Calculated properties

According to r2SCAN meta-GGA, YIrAl (Pnma, orthorhombic) has an atomic volume of 19.1 A^3/atom.
According to r2SCAN+rVV10, C5H9N2O8Tb (C2221, orthorhombic) has an atomic volume of 10.3 A^3/atom. When it is measured, the volume is 10.54 Å³/atom (296 K, diffraction).
At the r2SCAN meta-GGA level, NaTlS2O7 (P-1, triclinic) shows an atomic volume of 14.7 A^3/atom.
At the r2SCAN+rVV10 level, C12H14Cl4N2O2U (P-1) shows an atomic volume of 11.9 A^3/atom. When it is measured, the volume is 12.52 Å³/atom (298 K, diffraction).
At the r2SCAN meta-GGA level, Hf3NbC2N2 (R-3m) shows an atomic volume of 11.8 A^3/atom.
According to r2SCAN meta-GGA, Zr4ZnAs (P4/mcc, tetragonal) has an atomic volume of 19.9 A^3/atom.
According to r2SCAN+rVV10, FrCu2IBr2 (P21/m, monoclinic) has an atomic volume of 30.4 A^3/atom.
At the r2SCAN meta-GGA level, Ti5ON4 (Immm, orthorhombic) shows an atomic volume of 9.5 A^3/atom.
At the r2SCAN meta-GGA level, La2CuZn3 (Pmm2) shows an atomic volume of 22.1 A^3/atom.
At the r2SCAN+U level, Ba6ZnMn2Cl6F12 (P-3) shows an atomic volume of 19.1 A^3/atom.
According to r2SCAN meta-GGA, Na2TiSnF8 (Cmmm, orthorhombic) has an atomic volume of 14.8 A^3/atom.
At the r2SCAN+rVV10 level, Cs3Ag2Br6 (I4/mmm, tetragonal) shows an atomic volume of 36.5 A^3/atom.
At the r2SCAN meta-GGA level, K2CrF8 (C2/m, monoclinic) shows an atomic volume of 17.1 A^3/atom.
At the r2SCAN meta-GGA level, Hf2TiPd3 (Cmmm, orthorhombic) shows an atomic volume of 17.6 A^3/atom.
According to r2SCAN+rVV10, RhTi2Se6 (C2/m, monoclinic) has an atomic volume of 21.7 A^3/atom.
At the r2SCAN meta-GGA level, CoPt2Cu (Cmmm, orthorhombic) shows an atomic volume of 13.5 A^3/atom.
According to r2SCAN meta-GGA, HfCo2Si2 (I4/mmm, tetragonal) has an atomic volume of 13.1 A^3/atom.
At the r2SCAN meta-GGA level, CsTl2(CO3)2 (P-1, triclinic) shows an atomic volume of 18.0 A^3/atom.
At the r2SCAN meta-GGA level, La2MgNi3P4 (P-4m2, tetragonal) shows an atomic volume of 16.5 A^3/atom.
According to r2SCAN meta-GGA, Ni2Pd3 (C2/c, monoclinic) has an atomic volume of 13.5 A^3/atom.
At the r2SCAN meta-GGA level, YbNi3 (R-3m, rhombohedral) shows an atomic volume of 13.8 A^3/atom.
According to r2SCAN+U, Ba2Co2PaO6 (R-3m, rhombohedral) has an atomic volume of 16.8 A^3/atom.
At the r2SCAN+rVV10 level, Cs2SrSnCl6 (Fm-3m, cubic) shows an atomic volume of 35.0 A^3/atom.
At the r2SCAN meta-GGA level, La6IrPt5 (C2/m, monoclinic) shows an atomic volume of 26.8 A^3/atom.
At the r2SCAN+rVV10 level, KCdUTe3 (P21/m, monoclinic) shows an atomic volume of 36.4 A^3/atom.
At the r2SCAN+U+rVV10 level, CsTiSnCl6 (C2, monoclinic) shows an atomic volume of 32.1 A^3/atom.
At the r2SCAN meta-GGA level, CaAgRuF6 (P42nm, tetragonal) shows an atomic volume of 15.1 A^3/atom.
At the r2SCAN+rVV10 level, Tl3Er3US8 (R-3m, rhombohedral) shows an atomic volume of 27.0 A^3/atom.
According to r2SCAN+rVV10, Cs3Sc2CrTe6 (C2/m, monoclinic) has an atomic volume of 34.4 A^3/atom.
At the r2SCAN meta-GGA level, SrEuCmNbO6 (P-1, triclinic) shows an atomic volume of 14.5 A^3/atom.
At the r2SCAN meta-GGA level, Cr2VS4 (Pbam, orthorhombic) shows an atomic volume of 16.9 A^3/atom.
At the r2SCAN+U level, CdMnTeO6 (P-31c, trigonal) shows an atomic volume of 11.9 A^3/atom.